MoSeTe (P-3m1), on the lattice of ZrSeTe
functional: r2SCAN+rVV10
remark: without LO-TO splitting
ω_max(Γ): 193 cm⁻¹

Mg₂CdZnSe₄ (Cm), +0.8% isotropic strain within the (001) plane
functional: r²SCAN
remark: without LO-TO splitting
ω_max(Γ): 295 cm⁻¹

CaSe (R3m)
functional: r²SCAN
remark: without LO-TO splitting
ω_max(Γ): 270 cm⁻¹
measured: CaSe (Fm-3m): highest zone-centre phonon = 168 cm⁻¹ (single crystal, infrared reflection)

Ba₃Lu₂O₇ (I4/mmm), +1% isotropic strain within the (110) plane
functional: PBEsol
remark: without LO-TO splitting
ω_max(Γ): 537 cm⁻¹

wurtzite zinc sulfide, at 6 GPa
functional: PBEsol
remark: without LO-TO splitting
ω_max(Γ): 370 cm⁻¹
measured: ZnS (F-43m) at ambient pressure: highest zone-centre phonon = 277.5 cm⁻¹ (16 K, Raman scattering)

Sc₂InAl₃N₆ (P3̄m1)
functional: PET-OMAD-S (machine-learned potential)
remark: without LO-TO splitting
ω_max(Γ): 722 cm⁻¹

PbSb₂S₄ (R3̄m)
functional: rVV10
remark: without LO-TO splitting
ω_max(Γ): 254 cm⁻¹

InTi5 (P-6m2), at 10 GPa
functional: HSE06
remark: without LO-TO splitting
ω_max(Γ): 306 cm⁻¹

GeBi4Te7 (P-3m1), -1% biaxial strain in the (0001) plane
functional: rVV10
remark: without LO-TO splitting
ω_max(Γ): 142 cm⁻¹

Ta₄Cu (Fmmm)
functional: HSE06
remark: without LO-TO splitting
ω_max(Γ): 203 cm⁻¹

CuAlSi₂O₆ (R32)
functional: PBEsol
remark: without LO-TO splitting
ω_max(Γ): 841 cm⁻¹

cubic antiperovskite Ca₃SnO, -0.75% isotropic strain within the (111) plane
functional: optB88-vdW
remark: without LO-TO splitting
ω_max(Γ): 312 cm⁻¹

hcp calcium
functional: PBEsol
remark: without LO-TO splitting
ω_max(Γ): 153 cm⁻¹

Sc₄TiVNi₆ (C2/m), at 5 GPa
functional: PET-OMAD-S (machine-learned potential)
remark: without LO-TO splitting
ω_max(Γ): 298 cm⁻¹

PbMoSe4 (I41/a)
functional: PET-OMat-S (machine-learned potential)
remark: without LO-TO splitting
ω_max(Γ): 323 cm⁻¹

K₂Na₂SSe (P4mm)
functional: PET-OMat-S (machine-learned potential)
remark: without LO-TO splitting
ω_max(Γ): 218 cm⁻¹

TlNbOBr₄ (C2), under +3.6% shear between [010] and [100]
functional: r2SCAN+rVV10
remark: without LO-TO splitting
ω_max(Γ): 696 cm⁻¹

ZnHgSeTe (P3m1), +3% biaxial strain in the (001) plane
functional: Stillinger-Weber (force field)
remark: without LO-TO splitting
ω_max(Γ): 293 cm⁻¹

SrCa2As2 (P-3m1), -2.4% biaxial strain in the (0001) plane
functional: r2SCAN+D3(BJ)-ATM
remark: without LO-TO splitting
ω_max(Γ): 237 cm⁻¹

Pb₂ZnO₃ (Immm)
functional: BEEF-vdW
remark: without LO-TO splitting
ω_max(Γ): 478 cm⁻¹

Ti₂CuPb (P4/mmm)
functional: PBEsol
remark: without LO-TO splitting
ω_max(Γ): 288 cm⁻¹

trigonal Se (P3121), -0.75% biaxial strain in the (10-10) plane
functional: r2SCAN+D3(BJ)
remark: without LO-TO splitting
ω_max(Γ): 236 cm⁻¹
measured: unstrained Se (chain-structured selenium, P3121): highest zone-centre phonon = 236 cm⁻¹ (powder, Raman spectroscopy)

Al₅P₄Sb (I4̄)
functional: PBEsol
remark: without LO-TO splitting
ω_max(Γ): 425 cm⁻¹

Ag₄Au₂TaNbS₈ (P4̄m2)
functional: SevenNet-0+D3(BJ) (machine-learned potential)
remark: without LO-TO splitting
ω_max(Γ): 362 cm⁻¹